DFT results

When NaFeAsO<sub>4</sub> [Pnma] is calculated with SevenNet-0 (machine-learned potential) (remark: not the ground state), the mean atomic volume is 13.0 Å³ per atom.
When LiMnO2 [Fddd] is calculated with DFT (PBEsol), the maximum distance from O to its first-shell neighbors is 2.320 Å.
We ran DFT (PBE) on SrZrO2I2 [P4mm] (remark: doubtful) and found that its harmonic mean of the directional hole effective masses is 0.703 m0.
We ran DFT (PBEsol) on HfSnO4 [P-4m2] and found that its formation enthalpy is -2.57 eV/atom.
When Ag<sub>3</sub>Cd [P6<sub>3</sub>/mmc] (ε = +1.5% along [0001], all other strain components zero) is calculated with DFT (PBE), the density of states within about 0.2 eV of the Fermi energy is 0.232 states/eV per atom, the ΔE vs. the undeformed cell is 2.341 meV atom⁻¹ and the stress along the uniaxial loading direction (positive for tension) is 2.611 GPa.
We ran PBE+D3(BJ) on Al<sub>2</sub>B<sub>4</sub>N<sub>5</sub>P [P3m1] and found that its mean atomic volume is 9.3 Å³ per atom.
We ran SevenNet-0+D3(BJ) (machine-learned potential) on Ba<sub>2</sub>AlTaO<sub>6</sub> [P4/mmm] (strained +5.4% in shear between [100] and [001]) and found that its ΔE vs. the undeformed cell is 13.35 meV atom⁻¹ and its shear stress component is 6.159 GPa.
When Ag<sub>2</sub>Cl<sub>3</sub> [R-3c] (fixed Ag<sub>2</sub>Br<sub>3</sub> cell) is calculated with DFT (PBE), the average distance from each atom to its closest neighbor is 2.780 Å and the mean bond length between the Cl site and its 4 nearest neighbours is 2.805 Å.
When FeCo [R-3m] (fixed FePd cell) is calculated with PW91, the net magnetization is 2.24 μ_B/atom. Measurements on unstrained Fe0.5Co0.5 (Pm-3m) find a saturation moment per atom of 2.42 μB (magnetization).
We ran DFT (PBEsol) on TiSiC<sub>2</sub> [P6<sub>3</sub>mc] and found that its elastic stiffness constant C<sub>33</sub> is 243.7 GPa, its elastic stiffness constant C<sub>44</sub> is 54.45 GPa and its harmonic mean of the directional hole effective masses is 0.694 m0.
We ran MACE-MPA-0 (machine-learned potential) on LiCuCl<sub>2</sub> [R-3m] (at 3 GPa) and found that its mean atomic volume is 16.1 Å³ per atom.
When MoNb<sub>2</sub>N<sub>3</sub> [P-3m1] is calculated with r2SCAN meta-GGA, the mean atomic volume is 10.5 Å³ per atom.